First-principles data

formula & symmetry & case & functional & remark & result & experimental value \\
\hline
Mo1 Si2 Ti1 & P2$_1$/m & (010) facet, t$_{film}$ = 4.0 Å & LDA & - & density of states within about 0.2 eV of the Fermi level 0.747 states/eV per atom & - \\
C1 Y2 & - & thin film exposing the (11$\bar{2}$0) face, about 7 Å thick, with lutetium in place of the outermost yttrium & LDA & - & density of states within about 0.2 eV of the Fermi level 0.855 states/eV per atom & - \\
Ir1 O2 & - & thin film exposing the (100) face, about 9 Å thick, with selenium in place of the outermost oxygen & r²SCAN+SOC & - & density of states within about 0.2 eV of the Fermi level 0.591 states/eV per atom & - \\
rock-salt LaTe & - & (001) facet, t$_{film}$ = 6.4 Å & PBEsol & - & density of states within about 0.2 eV of the Fermi level 0.531 states/eV per atom & - \\
NbMo & Cmmm & - & PBE & - & density of states within about 0.2 eV of the Fermi level 0.637 states/eV per atom; mean Fermi velocity 7.532 10⁵ m/s & - \\
Co1 Ni1 Si4 & P4/mmm & (101) facet, t$_{film}$ = 12.3 Å & revPBE & - & density of states within about 0.2 eV of the Fermi level 0.256 states/eV per atom & - \\
ordered TiCl$_{1.5}$Br$_{1.5}$ & R3 & ultrathin sheet, 2L & PBE+D3(BJ) & - & density of states within about 0.2 eV of the Fermi level 0.725 states/eV per atom; spin polarisation near the Fermi level 99.99 %; largest spin moment on one atom 0.784 μB & - \\
Ba1 Pt1 Si3 & I4mm & - & LDA & - & density of states within about 0.2 eV of the Fermi level 0.345 states/eV per atom & - \\
Cu & Fm-3m & (111) surface, 8.3 Å film & PBE & - & density of states within about 0.2 eV of the Fermi level 0.332 states/eV per atom & - \\
ordered Zr$_{0.5}$Ti$_{0.5}$N & P4/mmm & - & LDA & - & density of states within about 0.2 eV of the Fermi level 0.390 states/eV per atom; mean Fermi velocity 7.699 10⁵ m/s & - \\
Fe1 Ni1 Pt2 & P4/mmm & (110) facet, t$_{film}$ = 5.8 Å & PBE & - & density of states within about 0.2 eV of the Fermi level 1.362 states/eV per atom; spin polarisation near the Fermi level -49.54 %; largest spin moment on one atom 3.191 μB & - \\
HfSTe & P3m1 & sheet, 2 layers & PBE+D3(BJ) & doubtful: the differences between the cells may be largely numerical noise or rounding & density of states within about 0.2 eV of the Fermi level 0.222 states/eV per atom & - \\
Al4 Mg1 & C2/m & (001) facet, t$_{film}$ = 18.7 Å & AM05 & - & density of states within about 0.2 eV of the Fermi level 0.429 states/eV per atom & - \\
Ge2 Si4 Ta3 & C222 & (001) facet, t$_{film}$ = 6.6 Å & PBEsol & - & density of states within about 0.2 eV of the Fermi level 0.794 states/eV per atom & - \\
3R-NbSe$_2$ & R3m & - & PBEsol & - & density of states within about 0.2 eV of the Fermi level 0.865 states/eV per atom; mean Fermi velocity 2.644 10⁵ m/s & - \\
TaMnGe4 & C2/m & (100) surface, 4.1 Å film & LDA & - & density of states within about 0.2 eV of the Fermi level 0.903 states/eV per atom; spin polarisation near the Fermi level 0.24 %; largest spin moment on one atom 1.917 μB & - \\
Pt2GeSi & P21/m & - & optB88-vdW & - & density of states within about 0.2 eV of the Fermi level 0.248 states/eV per atom & - \\
β-AuSe & - & (010) facet, t$_{film}$ = 3.8 Å & r2SCAN & - & density of states within about 0.2 eV of the Fermi level 0.201 states/eV per atom & - \\
Mo2 W5 & C2/m & (001) facet, t$_{film}$ = 10.5 Å & optB88-vdW & - & density of states within about 0.2 eV of the Fermi level 0.817 states/eV per atom & - \\
Fe3PtPdNi & Amm2 & - & PBEsol & - & density of states within about 0.2 eV of the Fermi level 0.585 states/eV per atom; spin polarisation near the Fermi level -47.32 %; largest spin moment on one atom 2.843 μB & - \\
TaInS2 & P-6m2 & - & PBE & - & density of states within about 0.2 eV of the Fermi level 0.314 states/eV per atom; mean Fermi velocity 5.181 10⁵ m/s & - \\
Ni5 Pd1 & C2/m & - & PBEsol & - & density of states within about 0.2 eV of the Fermi level 1.630 states/eV per atom; spin polarisation near the Fermi level -79.22 %; largest spin moment on one atom 0.725 μB & - \\
Au1 In1 & - & thin film exposing the (110) face, about 8 Å thick, with copper in place of the outermost gold & PBEsol & doubtful & density of states within about 0.2 eV of the Fermi level 0.383 states/eV per atom & - \\
As1 Li1 Mn1 & P4/nmm & - & r2SCAN & not the ground state & density of states within about 0.2 eV of the Fermi level 0.562 states/eV per atom; spin polarisation near the Fermi level 4.70 %; largest spin moment on one atom 3.247 μB & As1 Li1 Mn1 (tetragonal, antiferromagnetic, P4/nmm): ordered moment = 3.72 μB (for Mn, 1.6 K, neutron powder diffraction) \\
N2 Ta1 W1 & Imm2 & (100) facet, t$_{film}$ = 4.3 Å & PBEsol & - & density of states within about 0.2 eV of the Fermi level 0.913 states/eV per atom & - \\
Pb1 Tl1 & - & thin film exposing the (11$\bar{2}$0) face, ~10 Å thick ({110} of the parent cubic lattice), outermost Pb replaced by Cd & PBEsol & - & density of states within about 0.2 eV of the Fermi level 0.591 states/eV per atom & - \\
Ba1 Si2 & P6/mmm & (11$\bar{2}$0) facet, t$_{film}$ = 8.1 Å & PBE & - & density of states within about 0.2 eV of the Fermi level 0.295 states/eV per atom & - \\
Nb1 S1 Se1 & P6$_3$mc & ultrathin sheet, 4L & LDA & - & density of states within about 0.2 eV of the Fermi level 0.902 states/eV per atom & - \\
alpha-Pt$_2$Si & - & (100) facet, t$_{film}$ = 9.9 Å & revPBE & doubtful & density of states within about 0.2 eV of the Fermi level 0.452 states/eV per atom & - \\
Mn2 Sb1 & P4/nmm & (100) facet, t$_{film}$ = 9.7 Å & PBEsol & not the ground state & density of states within about 0.2 eV of the Fermi level 1.172 states/eV per atom; spin polarisation near the Fermi level 8.52 %; largest spin moment on one atom 3.564 μB & - \\
r-TiAl$_2$ & - & (001) facet, t$_{film}$ = 18.1 Å & PBE & - & density of states within about 0.2 eV of the Fermi level 0.433 states/eV per atom & - \\
Fe3 Ni2 & Fmmm & - & PBE & - & density of states within about 0.2 eV of the Fermi level 0.940 states/eV per atom; spin polarisation near the Fermi level -37.09 %; largest spin moment on one atom 2.571 μB & Fe0.6Ni0.4 (alloy, Fm-3m): ordered moment = 2.44 μB (polycrystal, for Fe, 298 K, disordered, neutron scattering) \\